DFT results

WAg$_{2}$CaS$_{4}$ (P3) by r2SCAN -> volume 21.5 Å^3/atom
pyrochlore Ru$_{2}$Gd$_{2}$O$_{7}$ by r2SCAN -> volume 12.2 Å^3/atom
CuBi3 (Cmce) by r2SCAN+rVV10 -> volume 27.5 Å^3/atom
Ni$_{2}$ScLi$_{3}$ (Cm) by r2SCAN -> volume 16.9 Å^3/atom
TlNiInI6 (P-1) by r2SCAN+U+rVV10 -> volume 40.9 Å^3/atom
PdFe$_{2}$Se$_{3}$ (Cmme) by r2SCAN+rVV10 -> volume 20.7 Å^3/atom
YAgIn (Pnma), no spin by r2SCAN -> volume 23.6 Å^3/atom
In$_{3}$BiTe$_{6}$ (P2$_{1}$/m) by r2SCAN+rVV10 -> volume 36.8 Å^3/atom
NbPdAgO$_{4}$ (Imma) by r2SCAN -> volume 13.6 Å^3/atom
BeRh$_{2}$Co (P4/mmm) by r2SCAN -> volume 11.6 Å^3/atom
ilmenite-type NbNaO$_{3}$ (R$\bar{3}$) by r2SCAN -> volume 12.8 Å^3/atom [lab value: volume = 12.83 Å³/atom (diffraction)]
InGe$_{3}$N$_{3}$ (P2$_{1}$/m) by r2SCAN -> volume 15.4 Å^3/atom
Sc$_{2}$Cd$_{2}$O$_{5}$ (P$\bar{3}$) by r2SCAN -> volume 12.4 Å^3/atom
Au$_{5}$Ge$_{2}$As$_{3}$ (Cm) by r2SCAN+rVV10 -> volume 19.9 Å^3/atom
CrAlScFeTe$_{6}$ (Cm) by r2SCAN+rVV10 -> volume 28.9 Å^3/atom
BiSn$_{2}$F (P1) by r2SCAN+rVV10 -> volume 28.1 Å^3/atom
NiSHBr (Pmn2$_{1}$) by r2SCAN+rVV10 -> volume 15.8 Å^3/atom
Mn$_{4}$Tm$_{3}$CaC$_{4}$ (P$\bar{4}$m2) by r2SCAN -> volume 16.1 Å^3/atom
VMg$_{2}$Se$_{4}$F (C2/m) by r2SCAN+rVV10 -> volume 19.1 Å^3/atom
Fe$_{5}$Si$_{2}$S (P4/mmm) by r2SCAN -> volume 11.7 Å^3/atom
Zr2TiO6 (P2/c) by r2SCAN -> volume 11.0 Å^3/atom
GaNiPt$_{2}$ (I4/mmm) by r2SCAN -> volume 13.8 Å^3/atom
Ca2ZrS4 (Pnma) by r2SCAN+rVV10 -> volume 22.4 Å^3/atom
Mo$_{2}$BaO$_{6}$ (P4/mmm) by r2SCAN -> volume 13.4 Å^3/atom